According to r2SCAN+U, Cr1 Cu1 O8 W2 (C2/c, #15) has a conduction-band effective mass of 3.20 mₑ.

In experiments on TiH2 (I4/mmm), the formation enthalpy is -144 kJ/mol (the most negative of five values that differ by 15%). At the r2SCAN level, tetragonal TiH₂ shows a ΔH_f of -0.5 eV atom⁻¹.

At the r2SCAN level, K2Pd3PaS6 (Fmmm) shows an unscreened plasma frequency of 1.28 eV, a root-mean-square Fermi velocity of 1.71 ×10⁵ m/s, a ρ_0λ product of 56.1 ×10⁻¹⁶ Ω m², a smallest principal plasma frequency of 0.43 eV, a highest plasma frequency ω_p in any direction of 1.71 eV and a figure of merit ρλ along the optimal transport axis of 32.4 ×10⁻¹⁶ Ω m².

At the r2SCAN+rVV10 level, C₅H₉Cl₅MoNO₂ (P2₁, #4) shows a density of states effective mass for electrons of 17 mₑ, a CB effective density of states at 300 K of 1.7e+21 per cm³, an energy difference from the first conduction band to the next with the same spin of 0.00 eV, a spin splitting between the conduction band edges of 0.29 eV, a m_dh* of 20 mₑ and a N_v at 300 K of 2.3e+21 per cm³.